{"compound": "Fe3Co10Ni", "space_group": "P3m1, #156", "method": "DFT (PBEsol)", "magnetic moment [Bohr magnetons per atom]": 1.6}
{"compound": "LaAgSTe", "space_group": "P21/c, #14", "method": "DFT (PBE)", "lattice parameter a [angstrom]": 6.715, "lattice parameter b [angstrom]": 7.878, "unit-cell edge length c [angstrom]": 7.791, "mass density [g/cc]": 6.575, "mean nearest-neighbour distance [angstrom]": 2.691, "β angle of the conventional unit cell [deg]": 95.02}
{"compound": "germanium dioxide (GeO2)", "space_group": "P43212, #96", "method": "DFT (r2SCAN)", "computed minimum direct band gap [eV]": 3.941, "measured": "GeO2 (rutile, P42/mnm): band gap = 4.68 eV"}
{"compound": "BaPt2Te3", "space_group": "P41212, #92", "method": "DFT (PBE)", "mass density [g/cc]": 7.495, "mean nearest-neighbour distance [angstrom]": 2.744, "lattice parameter a [angstrom]": 7.623, "unit-cell edge length c [angstrom]": 13.88, "average distance from the Te site to the atoms in its nearest-neighbour shell [angstrom]": 2.619}
{"compound": "ScNbH2", "space_group": "Pmmm", "system": "+2.4% uniaxial strain along [100], other dimensions held", "method": "MACE-MPA-0 (machine-learned potential)", "remark": "without LO-TO splitting", "ω_max(Γ) [cm⁻¹]": 1336}
{"compound": "MnFe3", "space_group": "P4/mmm", "system": "+2% biaxial strain in the (110) plane, other dimensions held", "method": "DFT (PBE)", "density of states N(E) averaged over approximately EF ± 0.2 eV [states/eV per atom]": 1.132, "mean Fermi velocity ⟨vF⟩ [10⁵ m/s]": 2.551, "spin polarisation of the electronic states near the Fermi level [%]": 51.88, "maximum local spin moment [μ_B]": 2.219, "E_strain [meV per atom]": 11.99, "⟨σ∥⟩ (tension positive) [GPa]": 8.233}
{"compound": "gallium(II) sulfide (GaS)", "system": "two-dimensional crystal, keeping the GaSe lattice", "method": "PW91", "ionization energy [eV]": 6.1}
{"compound": "Sc2InGaN4", "space_group": "P3m1", "method": "PET-OMAD-S (machine-learned potential)", "average volume per atom [Å^3/atom]": 14}
{"compound": "Ba2HfZrO6", "space_group": "P4/mmm, #123", "method": "DFT (PBE)", "elastic stiffness c33 [GPa]": 296.4, "elastic stiffness c44 [GPa]": 93.60}
{"compound": "rock-salt yttrium monosulfide", "method": "DFT (PBE)", "remark": "without LO-TO splitting", "ω_max(Γ) [cm⁻¹]": 282}
{"compound": "K4V2O5", "space_group": "C2/c, #15", "method": "DFT (r2SCAN)", "magnetic moment [Bohr magnetons per atom]": 0.0}
{"compound": "CrMn3Zn4", "space_group": "P4/mmm, #123", "method": "DFT (PBEsol)", "remark": "not the ground state", "average volume per atom [Å^3/atom]": 13}
{"compound": "MgSnO2", "space_group": "Imma", "system": "-1.2% uniaxial strain along [010]", "method": "PET-OMAD-S+D3(BJ) (machine-learned potential)", "average volume per atom [Å^3/atom]": 15}
{"compound": "WIrO6", "space_group": "P4/mmm, #123", "system": "-2.4% axial strain in the [001] direction", "method": "DFT (r2SCAN)", "lattice parameter a [angstrom]": 5.364, "unit-cell edge length c [angstrom]": 3.685, "mass density [g/cc]": 7.391, "mean nearest-neighbour distance [angstrom]": 1.868, "shortest W–neighbor distance in the first coordination shell [angstrom]": 1.843, "longest W–X distance (X = first-shell neighbor) [angstrom]": 1.892}
{"compound": "ScBi2AlO6", "space_group": "P-6m2, #187", "method": "DFT-LDA", "bulk elastic modulus [GPa]": 162}
{"compound": "FePt2Cu", "space_group": "Pmmm, #47", "system": "[010] axis strained by +2%, remaining dimensions unchanged", "method": "DFT (PBEsol)", "mean nearest-neighbour distance [angstrom]": 2.644, "shortest Fe–neighbor distance in the first coordination shell [angstrom]": 2.644, "longest Fe–X distance (X = first-shell neighbor) [angstrom]": 2.774}
{"compound": "A15 Mo3Ge", "system": "keeping the Mo3Pt lattice", "method": "DFT (r2SCAN)", "DOS at the Fermi level [states/eV per atom]": 0.424}
{"compound": "BaMgTi2O6", "space_group": "R3m, #160", "method": "DFT (PBE)", "formation energy from the elements [eV atom⁻¹]": -2.9}
{"compound": "Ti4CoAl7", "space_group": "Imm2, #44", "method": "DFT-LDA", "density of states N(E) averaged over approximately EF ± 0.4 eV [states/eV per atom]": 0.629}
{"compound": "ZnCdTe2", "space_group": "R3m, #160", "system": "+1.5% (0001) biaxial strain", "method": "DFT (PBE)", "average volume per atom [Å^3/atom]": 33}
{"compound": "Lu4PdGe8", "space_group": "Pmm2, #25", "system": "P = 5 GPa", "method": "MS2", "density of states N(E) averaged over approximately EF ± 0.4 eV [states/eV per atom]": 0.331}
{"compound": "MoSeO6", "space_group": "Pmn21, #31", "method": "DFT-LDA", "remark": "doubtful: it includes the strain energy of another functional's geometry", "formation energy from the elements [eV atom⁻¹]": -1.2}
{"compound": "molybdenum disulfide (MoS2)", "system": "two-dimensional crystal, +3% uniaxial strain along the shortest lattice vector, other dimensions fixed", "method": "PET-OMat-S (machine-learned potential)", "E_strain [meV per atom]": 9.433, "2D uniaxial stress σ (positive in tension) [N/m]": 3.325}
{"compound": "Ge2Zn3As2O2", "space_group": "I4/mmm, #139", "method": "DFT (PBEsol)", "remark": "without LO-TO splitting", "ω_max(Γ) [cm⁻¹]": 560}
{"compound": "MgZnSnO4", "space_group": "Imma, #74", "system": "+3% (001) biaxial strain", "method": "SevenNet-0 (machine-learned potential)", "E_strain [meV per atom]": 9.448, "⟨σ∥⟩ (tension positive) [GPa]": 4.013}
{"compound": "TaV2C3", "space_group": "P-6m2, #187", "method": "SevenNet-l3i5 (machine-learned potential)", "average volume per atom [Å^3/atom]": 12}
{"compound": "CuMnAs", "space_group": "Pmm2", "method": "DFT (PBEsol)", "longest As–X distance (X = first-shell neighbor) [angstrom]": 2.621}
{"compound": "AuGaS2", "space_group": "R-3m, #166", "method": "DFT (PBEsol)", "electron band mass [m0]": 0.24}
{"compound": "antiperovskite Sc3InN", "method": "MACE-MPA-0 (machine-learned potential)", "Hill-averaged shear modulus GH [GPa]": 79.37, "E_VRH [GPa]": 188.6, "elastic stiffness c11 [GPa]": 178.5, "elastic stiffness c12 [GPa]": 61.73, "elastic stiffness c44 [GPa]": 97.48, "Hill-averaged Poisson ratio": 0.188}
{"compound": "Na2FeGeO4", "space_group": "Pmn21, #31", "method": "PBE+U", "lattice parameter a [angstrom]": 6.608, "lattice parameter b [angstrom]": 6.193, "unit-cell edge length c [angstrom]": 5.530}
{"compound": "Cd2CuO3", "space_group": "Immm, #71", "system": "+1% (100) biaxial strain", "method": "DFT (PBEsol)", "average volume per atom [Å^3/atom]": 12}
{"compound": "wurtzite ZnS", "space_group": "P63mc", "method": "DFT-LDA", "elastic stiffness c33 [GPa]": 164.7, "elastic stiffness c44 [GPa]": 30.55, "Hill-averaged Poisson ratio": 0.314, "aggregate compressional wave velocity VP [km/s]": 5.596, "polycrystalline shear wave velocity [km/s]": 2.912, "Debye temperature ΘD from the average sound velocity [K]": 365.4, "measured": "C33 = 138 GPa (single crystal, ultrasonic), C44 = 28.6 GPa, Poisson's ratio = 0.31 (single crystal); ZnS (phase not stated): Debye temperature = 315 K (calorimetric, limit T to 0 K); ZnS (sphalerite, F-43m): longitudinal speed of sound = 5.31 km/s, transverse speed of sound = 2.56 km/s"}